Simulation summary

According to LAK, La$_{2}$Ge [No. 194] has a calculated band gap of 0.00 eV.
According to DFT (PBEsol), Sn2Ge3Se2Te3 [Cm] has a calculated band gap of 0.00 eV.
At the DFT (PBE) level, HfZr3O8 [Amm2] (+2.25% uniaxial strain along [010], other dimensions held) shows an elastic strain energy of 5.666 meV atom⁻¹ and a uniaxial stress (tension positive) of 7.122 GPa.
At the SevenNet-0+D3(BJ) (machine-learned potential) level, 8H-ZnS [No. 186] (under 6 GPa pressure) shows an atomic volume of 18.2 Å³ per atom. In the lab, ZnS (8-layer polytype, P63mc) at ambient pressure shows a volume of 19.71 Å³/atom (diffraction).
At the TPSS level, CuPb$_{2}$O$_{2}$Cl$_{2}$ [No. 139] (remark: doubtful: it includes the strain energy of another functional's geometry) shows an E$_{form}$ of -0.99 eV/atom.
At the GW (G0W0 from PBE) level, ordered Ge$_{0.5}$Si$_{0.5}$O$_{2}$ [No. 65] ((001) plane strained biaxially by -2%) shows a calculated band gap of 5.73 eV.
According to MACE-MPA-0 (machine-learned potential), Mo2CrN3 [Cmc21] has an E$_{form}$ of -0.41 eV/atom.
At the DFT (PBEsol) level, WC-type HfS shows an elastic stiffness coefficient c$_{44}$ of 158.6 GPa, a Hill-averaged Poisson ratio of 0.246, a longitudinal acoustic velocity (polycrystalline average) of 5.387 km/s, a transverse wave speed c$_{T}$ in a polycrystalline solid of 3.128 km/s and an elastic Debye temperature θ$_{D}$ of 405.2 K.